First-principles data

Crystal & Symmetry & System & Functional & Calculated band gap [eV] & experiment \\
\hline
GeSiO4 & P21212 & - & revPBE+D3(BJ) & 2.93 & - \\
SnGeHf₂O₆ & - & free-standing 2D crystal, +0.5% equibiaxial in-plane strain & SCAN & 3.52 & - \\
Ru2CoNiAl4 & Cmmm & -1% biaxial strain in the (001) plane & PBEsol & 0.00 & - \\
GaAl2N3 & P3m1 & +0.5% biaxial strain in the (0001) plane & PBE+D3 & 2.79 & GaAl2N3 (alloy, P63mc): band gap 4.87 eV (film, optical transmittance and reflectance) \\
ordered Ga₀.₂Al₀.₈Sb & Imm2, no. 44 & (100)-plane biaxial strain: +1.5% & r2SCAN & 1.17 & Ga0.2Al0.8Sb (alloy, F-43m): band gap 1.49 eV (300 K, cast ingot, p-type 8.6e17 to 2.8e18 cm-3, optical) \\
Co₃Zr₃Ge₂Si & P-6, no. 174 & lattice parameters set to Ti₃Co₃Ge₂Si values & RPBE & 0.00 & - \\
zinc-blende GaP & F-43m & - & GW (G0W0@LDA) & 2.34 & band gap 2.25 eV (zincblende, 300 K) \\
BiPb₂ScS₆ & Fm-3m, no. 225 & lattice parameters set to ScPb₂TaS₆ values & PBEsol & 0.00 & - \\
ReW₂NbS₈ & Pmm2, no. 25 & [001] axis strained uniaxially by -0.8% & PBEsol & 0.66 & - \\
Hf2Ti2C3N & R3m & +1.6% uniaxial strain along [1-100] & PBE & 0.00 & - \\
Hg2SSe & P-4m2 & - & PW91 & 0.00 & - \\
NiScSb & F-43m, no. 216 & lattice parameters set to HoNiSb values & r2SCAN & 0.31 & unstrained NiScSb (F-43m): band gap 0.38 eV (Arrhenius fit of resistivity) \\
barium aluminum tantalate & P4/mmm, no. 123 & lattice parameters set to Ba₂TiTaO₆ values & MS2 & 1.08 & - \\
TiSnSi2O8 & C2 & on the lattice of SnSi2GeO8 & PBE0 & 6.17 & - \\
In₃Sc₂YN₆ & C2/m, no. 12 & (010) in-plane biaxial strain of +1.5%, no out-of-plane cell relaxation & PW91 & 1.67 & - \\
Zn₄S₂SeTe & P3m1, no. 156 & P3m1-type order, 40% pairs of dissimilar atoms & HSE06@PBE & 1.00 & - \\